First-principles data

In the lab, KCNS (Pbcm) shows a volume of 20.93 Å³/atom (diffraction). With DFT-r2SCAN, we obtain for orthorhombic KCNS a volume of 20.9 Å³/atom.
When GeSe2 (amorphous) at ambient pressure is measured, the optical gap is 2.2 eV (optical absorption). With DFT-HSE06, we obtain for GeSe2 (I-42d) (at 2 GPa) a calculated band gap of 2.28 eV.
With SevenNet-0 (machine-learned potential), we obtain for CaPbSeS (P4mm) a shear modulus (Hill average) of 24.24 GPa, a Young's modulus (Hill average) of 62.51 GPa, an elastic constant C11 of 80.32 GPa, an elastic constant C12 of 46.44 GPa, an elastic constant C13 of 21.77 GPa and an elastic constant C33 of 104.8 GPa.
Calculations on CrGe2F6 (P-1) with DFT-HSE06 yield a largest spin moment on one atom of 3.749 μB.
With DFT-PBEsol, we obtain for K2InBiI6 (R3) a volume of 45.2 Å³/atom.
Calculations on MoSnSe4 (Cm) with DFT-HSE06 yield a density of states within about 0.2 eV of the Fermi level of 0.281 states/eV per atom.
Calculations on LiC2N3 (Cmcm) with DD-r2SCANH yield a calculated smallest direct gap of 7.255 eV.
Calculations on ordered Ga0.5Al0.5As0.25Sb0.75 (Fmm2) with BLYP yield a volume of 30.3 Å³/atom.